BaFe2As4O14 (C2/c, no. 15), lattice fixed to that of BaFe2P4O14; DFT-PBEsol; maximum local spin moment: 3.913 Bohr magnetons
Ag2UF6 (P-62m); DFT-PBEsol; maximum local spin moment: 1.662 Bohr magnetons
erbium nickel antimonide (ErNiSb) (F-43m, no. 216), lattice fixed to that of ErNiBi; HSEsol; maximum local spin moment: 3.016 Bohr magnetons
strontium gadolinium fluoride (SrGdF5) (P4/mmm, no. 123); DSH; maximum local spin moment: 6.911 Bohr magnetons
Mn5SeTe4 (I-4m2, no. 119); DFT (LDA) (remark: not the ground state); maximum local spin moment: 4.854 Bohr magnetons
KOsOCl4 (C2/m), -1.6% uniaxial strain along [010]; r²SCAN+D3(BJ) (remark: doubtful: the k-mesh, or the interpolation on it, may be too coarse); maximum local spin moment: 0.660 Bohr magnetons
wolframite-type NiMoO4 (P2/c, no. 13), at p = 10 GPa; DFT-r2SCAN; maximum local spin moment: 1.604 Bohr magnetons [experiment: NiMoO4 (C2/m) at ambient pressure: ordered moment 1.45 μB (for Ni, 1.5 K, neutron powder diffraction)]
C10H22MnN4O16P4 (P-1, no. 2), at p = 2.5 GPa; HSEsol; maximum local spin moment: 4.394 Bohr magnetons
RbCrSe2O8 (P-3, no. 147), up-up-down spin configuration; PBE0-1/3; maximum local spin moment: 2.855 Bohr magnetons; total energy with respect to the solution started from parallel spins: -0.855 meV per Cr atom
CdMn3Se2Te2 (R3m, no. 160); DFT-HSE06 (remark: not the ground state); maximum local spin moment: 4.672 Bohr magnetons
Ag2MnSiSe4 (I-4, no. 82), lattice fixed to that of Na2MnSiSe4; mBEEF; maximum local spin moment: 4.461 Bohr magnetons
magnesium nickel tantalum oxide (MgNi2TaO6) (R3, no. 146); DFT-HSE06; maximum local spin moment: 1.476 Bohr magnetons